{"formula": "CoPt", "sg": "R3m", "xc": "PBEsol", "lattice constant a [Å]": 2.663, "lattice parameter c [Å]": 51.15}
{"formula": "IrRhCoCu", "sg": "P3m1", "case": "(11-20) surface, 5.3 Å film", "xc": "r²SCAN", "remark": "doubtful", "surface energy per unit area [J/m²]": 2.50}
{"formula": "AgCuAl", "sg": "P21/m", "case": "(010) surface, 11.0 Å film", "xc": "optPBE-vdW", "remark": "doubtful: it includes the strain energy of another functional's geometry", "surface energy per unit area [J/m²]": 0.89}
{"formula": "Pd2PtHfTe8", "sg": "P3m1, #156", "case": "neutral v(Pd) (site 1 of 2), 36-atom cell", "xc": "r²SCAN", "DOS near EF (about ±0.4 eV) [states/eV per atom]": 0.388}
{"formula": "ZnCoSr3O6", "sg": "R-3c, #167", "case": "Al(Zn), 1 in 4", "xc": "HSE06", "largest on-site spin moment [μ_B]": 1.052}
{"formula": "Cd4SnS5", "sg": "I4/mmm", "case": "(110) surface, 10.9 Å film", "xc": "rev-vdW-DF2", "work function [eV]": 4.72}
{"formula": "Gd2SiO5", "sg": "P21/c", "case": "Nd substituting for Gd (9-fold site), 1 in 8", "xc": "HSE06", "remark": "doubtful", "theoretical largest gap near EF [eV]": 5.813, "experiment": "undoped Gd2SiO5 (P21/c): band gap = 5.95 eV"}
{"formula": "Bi2SSe2", "sg": "Pnma, #62", "case": "(010) facet, 4.1 Å film", "xc": "HSE12", "theoretical VBM–CBM gap [eV]": 2.50}
{"formula": "NiCo2Fe", "sg": "P4/mmm, #123", "case": "Ga(Fe), 1 in 8", "xc": "PBEsol", "DOS near EF (about ±0.4 eV) [states/eV per atom]": 1.052, "spin polarization near the Fermi level [%]": -40.89, "net spin magnetisation per cell [μ_B]": 46.8, "largest on-site spin moment [μ_B]": 2.574}
{"formula": "BiWSc2O8", "sg": "Cmmm, #65", "xc": "r²SCAN", "lattice constant a [Å]": 6.712, "lattice parameter b [Å]": 6.868, "lattice parameter c [Å]": 6.519}
{"formula": "PdCs2H4", "sg": "P4_2/mnm, #136", "case": "(100) facet, 6.1 Å film", "xc": "MACE-MPA-0 (machine-learned potential)", "surface energy per unit area [J/m²]": 0.25}
{"formula": "LiRbSe", "sg": "P4/nmm, #129", "case": "(100) facet, 11.4 Å film", "xc": "vdW-DF-C09", "remark": "doubtful: it includes the strain energy of another functional's geometry", "surface energy per unit area [J/m²]": 0.53}
{"formula": "Pt2PdTi3Ge2Si", "sg": "Amm2, #38", "xc": "r²SCAN", "mean Pt–neighbor distance (4 nearest neighbors) [Å]": 2.486}
{"formula": "CoMn3", "sg": "I4/mmm, #139", "case": "(100) facet, 3.5 Å film", "xc": "PBEsol", "DOS near EF (about ±0.2 eV) [states/eV per atom]": 0.915, "spin polarization near the Fermi level [%]": -4.41, "largest on-site spin moment [μ_B]": 3.711}
{"formula": "RhCaAsF", "sg": "P4/nmm, #129", "xc": "PBEsol", "second-order elastic constant C33 [GPa]": 102.4, "second-order elastic constant C44 [GPa]": 46.36, "ν_VRH": 0.285, "longitudinal acoustic velocity (polycrystalline average) [km s⁻¹]": 4.883, "transverse elastic wave velocity in the polycrystal [km s⁻¹]": 2.677, "θD^el [K]": 351.3}
{"formula": "ordered Sn0.5Ge0.5", "sg": "R3m, #160", "case": "Ga(Sn) (site 1 of 4), 1 in 16", "xc": "PET-OMat-S (machine-learned potential)", "substitution energy [eV]": -0.02}
{"formula": "Al4Ir5Hf", "sg": "P4/mmm, #123", "xc": "r²SCAN", "lattice constant a [Å]": 2.974, "lattice parameter c [Å]": 16.00}
{"formula": "InZnAgPd", "sg": "F-43m, #216", "case": "(110) facet, 4.5 Å film", "xc": "PBEsol", "DOS near EF (about ±0.2 eV) [states/eV per atom]": 0.503}
{"formula": "Al2Tl4Ca3", "sg": "C2/m, #12", "xc": "PBEsol", "E_f [eV/atom]": -0.30}
{"formula": "NiSc7I12", "sg": "R-3, #148", "case": "neutral v(Sc) (10-fold site), 40-atom cell, from the pure elements", "xc": "HSE06", "remark": "doubtful: it includes the strain energy of another functional's geometry", "defect formation energy [eV]": 2.13}
{"formula": "SnLa2Se5", "sg": "Pbam, #55", "case": "(100) facet, 12.1 Å film", "xc": "LDA", "DOS near EF (about ±0.2 eV) [states/eV per atom]": 0.128}
{"formula": "Ag5IrCa6", "sg": "Cmmm, #65", "case": "(010) facet, 7.6 Å film", "xc": "PBEsol", "surface energy per unit area [J/m²]": 0.66}
{"formula": "HfSb2", "sg": "I4/mcm, #140", "case": "Ti(Hf), 1 in 8", "xc": "r2SCAN+SOC", "DOS near EF (about ±0.4 eV) [states/eV per atom]": 0.299}
{"formula": "Y2RuIn3", "sg": "P63/mmc", "case": "(10-10) surface, 5.0 Å film", "xc": "r2SCAN+SOC", "theoretical VBM–CBM gap [eV]": 0.00}